Compound  Space group  Case  experiment  Functional  Remark  Result
GeSiO4  P21/c  (001) surface, 7.0 Å film  -  GGA-PBEsol  -  specific surface energy 1.84 J m⁻²
Al6As6Ga3InSb4  C2  -  -  HSE  -  density ρ 4.563 g/cm3; average distance from each atom to its closest neighbor 2.538 angstrom; a-axis lattice constant 5.916 angstrom; lattice constant b 29.58 angstrom; cell length c 5.916 angstrom; cell angle beta (conventional cell) 90.00 °
Ni2ZnAl2  P4/mbm  -  -  PET-OMat-S (machine-learned potential)  -  G_Hill 60.86 GPa; E_VRH 157.5 GPa; C11 204.8 GPa; C12 83.78 GPa; C13 104.3 GPa; C33 157.8 GPa
Li2MgMnF6  R3  Pb substituting for Li (site 1 of 2), 1 in 8  -  r2SCAN+rVV10  -  substitution energy E_sub 5.80 eV
Ag2PbBr4  C2/m  -  -  r²SCAN  -  directionally averaged hole effective mass (harmonic mean) 1.696 m0
MgCdZn2O4 (magnesium cadmium zinc oxide)  P-42m  neutral point defect V_Mg, calculated in a cell of 32 atoms  -  HSE  -  calculated largest energy gap near the Fermi level 1.622 eV; calculated energy separation between the highest filled and lowest empty states 0.426 eV; net spin magnetic moment per cell 2 Bohr magnetons; highest spin moment of any atom 0.409 Bohr magnetons
Ca3N4O8Ta4Zn  P-42m  -  -  GGA-PBEsol  doubtful: the cell and its end members may not have kept one structure  mixing energy relative to CaTaNO2 and ZnTaNO2 in the I4/mcm structure 2.262 meV/atom
YHBrI  P-3m1  sheet, 2 layers  -  HSE06+D3  -  electron affinity (EA) 2.59 eV
Hf3SnO8 (hafnium tin oxide)  P2  point defect P_O (site 1 of 4), substitution level 1/16  -  HSE  -  calculated largest energy gap near the Fermi level 1.374 eV; calculated energy separation between the highest filled and lowest empty states 0.965 eV; net spin magnetic moment per cell 1 Bohr magnetons; highest spin moment of any atom 0.211 Bohr magnetons
CuIrS2  P21/m  -  -  HSE12  -  calculated bandgap 2.23 eV
Ti2HgBr4 (titanium mercury bromide)  C2/m  (010)-oriented surface, 8.6 Å slab  -  GGA-PBEsol  -  electron affinity (EA) 3.67 eV
VPd5 intermetallic  Cmmm  -  -  PBEsol+DMFT  -  maximum dynamically screened moment of a d shell in the paramagnetic state 1.127 Bohr magnetons; largest instantaneous d-shell magnetic moment 2.176 Bohr magnetons; quasiparticle mass enhancement 1/Z 1.698
BaIr2Sn2  P4/nmm  (100) surface, 6.8 Å film  -  HSE  -  electron work function 3.49 eV
Ag6AlGaSn8Sr4  I-42m  -  -  PET-OMat-S (machine-learned potential)  doubtful: the cell and its end members may not have kept one structure  mixing energy relative to Sr2Ag3AlSn4 and Sr2Ag3GaSn4 in the P-4m2 structure 0.307 meV/atom
CoNiCu2 intermetallic  P3m1  (11-20)-oriented surface, 5.0 Å slab  -  HSE  doubtful  electron work function 4.22 eV
ZnTe  Pmmn  Cd substituting for Zn (site 1 of 2), 1 in 12  undoped ZnTe (F-43m): band gap = 2.26 eV  DD-r2SCANH  -  calculated largest energy gap near the Fermi level 2.337 eV; calculated energy separation between the highest filled and lowest empty states 2.337 eV
Zr6MnSi2 (zirconium manganese silicide)  P31m  -  -  SCAN+rVV10  -  density of electronic states g(E) within roughly 0.4 eV on either side of the Fermi level 1.026 states/eV per atom
Ge3Si  Cm  neutral Si-on-Ge antisite (site 5 of 12), 64-atom cell, Si-rich  -  r²SCAN  -  formation energy 0.04 eV
Pb2Cd6Se4TeS3  Fmm2  -  -  HSE  -  mean atomic volume 30.9 Å³/atom
alpha-GeTe  R3m  Cr substituting for Ge, 12.5% Cr  -  AM05  -  net spin magnetic moment per cell 4 Bohr magnetons; highest spin moment of any atom 3.815 Bohr magnetons
Ti2Pt2SSe7  P3m1  neutral Pt vacancy (site 2 of 2), 36-atom cell, from the pure elements  -  mBEEF  doubtful: it includes the strain energy of another functional's geometry  formation energy 3.42 eV
Sc3InGaN5 (scandium indium gallium nitride)  R3m  point defect Ge_In, substitution level 1/4  -  GGA-PBEsol  doubtful  substitution energy E_sub 0.04 eV
Ti3Te (titanium telluride)  Pm-3n  -  -  HSE  -  density of electronic states g(E) within roughly 0.4 eV on either side of the Fermi level 1.054 states/eV per atom
Sb3Se4  C2/m  atomically thin sheet, 2L  -  r2SCAN+D3(BJ)  -  calculated bandgap 0.00 eV
Hf4MoC3N2  R-3m  -  -  HSE  -  density of electronic states g(E) within roughly 0.4 eV on either side of the Fermi level 0.193 states/eV per atom
InSb-I  -  point defect Na_In, substitution level 1/16  -  r²SCAN  -  a-axis lattice constant 6.564 angstrom; average distance from the dopant site to its 4 nearest neighbors 2.913 angstrom; relative change in mean atomic volume 0.329 %
HfVGa  -  (100) film, about 9 Å thick (on the ordered crystal's own axes), with In for the outermost Ga  -  optB86b-vdW  -  density of electronic states g(E) within roughly 0.2 eV on either side of the Fermi level 1.054 states/eV per atom
UCu2P2 (uranium copper phosphide)  P-3m1  -  -  r²SCAN  -  calculated bandgap 0.00 eV
B1 PSc  -  -  -  GGA-PBEsol  -  longitudinal acoustic velocity (polycrystalline average) 7.417 km/s; shear sound speed (polycrystalline) 4.342 km/s; Debye temperature derived from elastic moduli 545.6 K
Cu2ZnAlTe4 (copper zinc aluminum telluride)  Fmm2  -  -  r²SCAN  -  calculated bandgap 0.00 eV
Ir2RhGa4  I4/mmm  Co substituting for Rh, 1 in 4  -  HISS  -  density of electronic states g(E) within roughly 0.4 eV on either side of the Fermi level 0.281 states/eV per atom
CsTl4I5 (cesium thallium iodide)  Immm  (100)-oriented surface, 9.9 Å slab  -  GAM  doubtful: it includes the strain energy of another functional's geometry  specific surface energy 0.13 J m⁻²